MGGAC run on ScAl2N3 (space group No. 187), uniaxial [1-100] strain of +0.75% finished: calculated bandgap = 3.20 eV
HSE12s run on Ca4AsSbO (space group No. 107), biaxially strained by +1.6% in the (100) plane, cell otherwise fixed finished: calculated bandgap = 1.81 eV
TM run on RbTl2NbSe4 (space group No. 121), under an applied pressure of 1 GPa finished: calculated bandgap = 1.73 eV
HISS run on ordered CdGe0.5Si0.5P2 (space group No. 82), under an applied pressure of 3 GPa finished: calculated bandgap = 2.25 eV
HISS run on T′-La2CuO4 (space group I4/mmm) finished: calculated bandgap = 0.00 eV
WC run on Si3C (space group Imm2), -4.5% biaxial strain in the (001) plane, other dimensions held finished: calculated bandgap = 0.00 eV
hybrid DFT (HSE06) run on CaLaPdZn2 (space group No. 44), biaxial ε∥ = -1.2%, (100) plane finished: calculated bandgap = 0.00 eV
WC run on Ba4AsTe2I (space group No. 139), same cell size and shape as Ba4SbTe2I finished: calculated bandgap = 0.82 eV
DFT (r2SCAN) run on BaZnBO3F (space group No. 174), biaxial ε∥ = +1%, (11-20) plane finished: calculated bandgap = 4.19 eV; vs experiment: unstrained BaZnBO3F (P-6): optical gap = 5.56 eV (UV cut-off)
MS1 run on Mo2RuAl3 (space group P63/mmc) finished: calculated bandgap = 0.00 eV
hybrid DFT (HSE06) run on ordered Ta0.5Nb0.5Pd (space group No. 123) finished: calculated bandgap = 0.00 eV
hybrid DFT (HSE06) run on ZrRu2Ge (space group No. 123) finished: calculated bandgap = 0.00 eV
SCAN run on PbGeP2 (space group I-42d), on the lattice of CdGeP2 finished: calculated bandgap = 0.00 eV
DFT (r2SCAN) run on MnInGaTe4 (space group I-4), on the lattice of MgInGaTe4 finished: calculated bandgap = 0.96 eV
mBEEF run on ZnTe (space group F-43m) finished: calculated bandgap = 1.64 eV; vs experiment: band gap = 2.26 eV
B3LYP+SOC run on CdO (space group No. 160), uniaxial [0001] strain of -1% finished: calculated bandgap = 1.36 eV; vs experiment: unstrained CdO (Fm-3m): optical gap = 2.2 eV